First-principles data

1. Ga5Sb4P (I-4), temperature: 300: Boltzmann equation in r2SCAN mean lattice thermal conductivity at 300 K by the Boltzmann equation in r2SCAN 18.52 W/(m K), lattice thermal conductivity in its worst direction at 300 K by the Boltzmann equation in r2SCAN 18.36 W/(m K), ratio of the best direction's lattice thermal conductivity to the worst's at 300 K by the Boltzmann equation in r2SCAN 1.01, mean width of the phonons, as a share of their frequency, at 300 K by the Boltzmann equation in r2SCAN 0.44 %, share of the lattice thermal conductivity that is tunnelling between modes at 300 K by the Boltzmann equation in r2SCAN 0.33 %
2. B1 scandium mononitride, (1 0 0) surface plane: r2SCAN meta-GGA surface energy 1.36 J/m2
3. Dy₅Ga₂Sn₉ (Immm, orthorhombic): r2SCAN meta-GGA phonon-limited resistivity at 300 K along the best direction in r2SCAN 25.48 μΩ cm
4. lanthanum pentaphosphate (Pmna, orthorhombic): HSE06 hybrid DFT theoretical least direct gap 7.54 eV, theoretical band gap with spin-orbit coupling 7.54 eV
5. AlSbO4 (Cmmm): HSE06 hybrid DFT theoretical band gap 3.94 eV
6. Fe₃Co₂Ir₃ (P4mm, tetragonal), (1 0 2) surface plane: r2SCAN meta-GGA surface energy 2.69 J/m2
7. FeCoNiGa (F-43m, cubic), double counting: fixed, bands: r2scan, kelvin: 600: r2SCAN+DMFT at 600 K with a fixed double counting, paramagnetic, with an assumed rate for phonons resistivity at 600 K by DMFT 170 μΩ cm, Seebeck coefficient at 600 K by DMFT -26 μV/K
8. LiH (P63/mmc): r2SCAN meta-GGA (remark: without LO-TO splitting) highest zone-center phonon 1016 cm-1 [observed: LiH (Fm-3m): highest zone-centre phonon 592 cm⁻¹ (zone-centre TO phonon)]
9. CsLu₄Ga₃Sn₂O₁₅ (P3, trigonal): r2SCANh, of the electrons alone, at long wavelengths birefringence 0.170, refractive index 1.790
10. Y₆Al₂O (Fm-3m, cubic), spin-orbit: if heavy: anisotropic Eliashberg theory in r2SCAN superconducting temperature by anisotropic Eliashberg theory in r2SCAN, with any correction for spin-orbit coupling 2.0 K
11. CH₃NH₃Na₂InSi(BF₄)₂F₆ (P1, triclinic): r2SCAN meta-GGA formation energy -2.31 eV/atom
12. SmRh₃O₆ (C2/m, monoclinic): r2SCAN meta-GGA bulk modulus 145 GPa
13. Li₃MgZrNb₃W₄O₂₄ (R3, rhombohedral): r2SCAN meta-GGA static dielectric constant 33.9
14. TiHg2 (P-3m1): r2SCAN, harmonic lowest optical phonon at Γ (negative if imaginary) by r2SCAN 19 cm⁻¹, highest phonon at Γ without the LO shift by r2SCAN 150 cm⁻¹, lowest phonon among the waves that double the cell (negative if imaginary) by r2SCAN 11 cm⁻¹, most imaginary phonon (negative, or 0 if there is none) by r2SCAN 0 cm⁻¹, top of the phonon spectrum by r2SCAN 180 cm⁻¹, mean phonon frequency by r2SCAN 101 cm⁻¹
15. Sn₂TaSe₂ (Fmm2, orthorhombic): r2SCAN+rVV10 density 8.02 g/cm³, energy above competing phases 80 meV/atom, cohesive energy 4.58 eV/atom, states at Fermi level 0.41 per eV per atom
16. Hf(TeO₃)₂ (Pa-3, cubic): G0W0 from r2SCAN (with r2SCAN's spin-orbit coupling added) theoretical least direct gap by G0W0 with spin-orbit coupling 5.68 eV, theoretical excess of the least direct gap over the band gap by G0W0 with spin-orbit coupling 0.00 eV
17. Zr₃Ti₂Rh₃ (P6₃/mcm, hexagonal): r2SCAN meta-GGA density 7.92 g/cm³, energy above competing phases 31 meV/atom, cohesive energy 6.03 eV/atom, states at Fermi level 0.90 per eV per atom
18. CoRhGa₆ (Cmmm, orthorhombic): r2SCAN meta-GGA magnetic moment 0.00 μB/atom
19. Sc3SiTe2 (C2/m): r2SCAN meta-GGA volume 23.9 Å³/atom
20. Sc₂Cd₂O (Fd-3m, cubic): r2SCAN+rVV10 theoretical band gap 0.00 eV
21. Y₃GeSe₂ (Immm, orthorhombic): r2SCAN+rVV10 density 5.65 g/cm³, energy above competing phases -7 meV/atom, cohesive energy 5.59 eV/atom, states at Fermi level 0.27 per eV per atom
22. Sc6Al2N (Fm-3m): r2SCAN meta-GGA density 3.22 g/cm³, energy above competing phases 50 meV/atom, cohesive energy 4.76 eV/atom, states at Fermi level 0.90 per eV per atom
23. C₁₇H₅₀Br (P1, triclinic): r2SCAN+rVV10 volume 9.0 Å³/atom
24. V₃Fe₅CuGe (R3m, rhombohedral): r2SCAN meta-GGA bulk modulus 140 GPa